Simulation summary

| compound | space group | experiment | method | calculated electronic band gap [eV] |
|---|---|---|---|---|
| Cs2PdBr4 | P4/mmm | - | optB86b-vdW | 1.31 |
| Ta₉H₇ | Imm2, No. 44 | - | DFT-r2SCAN | 0.00 |
| SnGaHgCs | Pnma, No. 62 | - | DFT-HSE06 | 0.00 |
| sodium azide | I4/mcm, No. 140 | - | DFT-HSE06 | 4.95 |
| lithium tantalate | Pnma, No. 62 | LiTaO3 (R3c): band gap 4.53 eV (powder, diffuse reflectance) | DFT-r2SCAN | 3.18 |
| sodium hexafluorohafnate | Fddd, No. 70 | - | DFT-HSE06 | 9.51 |
| SnRb₂TeO₆ | P3̄1c, No. 163 | - | DFT-HSE06 | 4.31 |
| Ag₆SrO₈ | Fm3̄m, No. 225 | - | r2SCANh | 0.00 |